Computed values

Ga2AlPAs2 (I-4m2) (-0.75% [100] uniaxial strain) was studied in PBE+D3(BJ), where its computed band gap equals 1.31 eV.

NaCl-type KBr was studied in GW (G0W0@PBE), where its computed band gap equals 7.15 eV. In experiments on it, the band gap is 7.5 eV.

cubic double perovskite Cs2AgInBr6 (under 3 GPa) was studied in PBE0, where its computed band gap equals 1.82 eV. Experiment gives Cs2AgInBr6 (Fm-3m) at ambient pressure an optical gap of 2.36 eV (powder, diffuse reflectance).

Within DFT (r2SCAN), RbLiTa2O6 (R32) is found to have a computed band gap of 2.81 eV.

Pt3Cu4Al5 (Cmm2) was studied in DFT (LDA), where its computed band gap equals 0.00 eV.

Within PBE+D3(BJ), cubic perovskite CsMgF3 is found to have a computed band gap of 6.87 eV.

Within GW (G0W0@PBE), NaBeSb (P63/mmc) (-0.8% biaxial strain in the (0001) plane) is found to have a computed band gap of 1.40 eV.

Within DFT-PBEsol, Ni4MgPb (P-6m2) (under 10 GPa) is found to have a computed band gap of 0.00 eV.

Within hybrid DFT (HSE06), Bi2FeAlO6 (R3) (+2% biaxial strain in the (0001) plane) (remark: not the ground state) is found to have a computed band gap of 3.02 eV.

MgHgSeTe (Pmm2) was studied in hybrid DFT (HSE06), where its computed band gap equals 1.10 eV.

antiperovskite Ca3SnO (Pm-3m) ([001]–[110] shear strain: +4.5%) was studied in DFT (LDA), where its computed band gap equals 0.00 eV.

In2GeSiO7 (Cm) ([100]–[010] shear strain: +4.5%) was studied in HSE06@PBE, where its computed band gap equals 4.23 eV.